First-principles data

- BaMg6AgAu3 in Amm2: DFT-PBEsol atomic volume 21.5 Å^3/atom
- Ca4Mg3CoS8 in Fmm2: DFT-r2SCAN atomic volume 21.1 Å^3/atom
- Sr3In4Ge2 in C2/m: DFT-r2SCAN atomic volume 28.5 Å^3/atom
- KLiCu2Br4 in I222: PET-MAD-S 1.6 (machine-learned potential) atomic volume 27.8 Å^3/atom
- rutile (TiO2): PBE0 atomic volume 10.3 Å^3/atom [measured: volume 10.41 Å³/atom (diffraction)]
- MgCdSeTe in R3m: PET-MAD-S 1.6 (machine-learned potential) atomic volume 30.8 Å^3/atom
- B2 PdAl in Pm-3m: DFT-PBEsol atomic volume 14.1 Å^3/atom
- Ag4TiSiTe6 in Cm: DFT-HSE06 atomic volume 31.1 Å^3/atom